Calculated properties

When C6H11N3O3 (P21) is calculated with r²SCAN+rVV10, the C$_{46}$ is 0.9 GPa. When orthorhombic ScTiSi$_{2}$ (Amm2, orthorhombic) is calculated with DFT-r2SCAN, the plasma energy ħω_p is 3.13 eV, the root mean square (RMS) electron velocity on the Fermi surface is 3.77 ×10⁵ m/s, the interconnect figure of merit ρλ is 19.3 ×10⁻¹⁶ Ω m², the minimum unscreened plasma frequency is 2.45 eV, the maximum plasma frequency is 4.04 eV and the product of resistivity and electron mean free path along the most favourable axis is 11.4 ×10⁻¹⁶ Ω m². We ran DFT-r2SCAN on α-cadmium phosphide (P4$_{2}$/nmc, tetragonal) and found that its cell volume per atom is 24 Å^3/atom. As measured, Cd3P2 (Pn-3m) has a volume of 22.25 Å³/atom (diffraction). We ran DFT-r2SCAN on Ti4PtC2 (Cmcm) and found that its formation enthalpy is -0.9 eV atom⁻¹.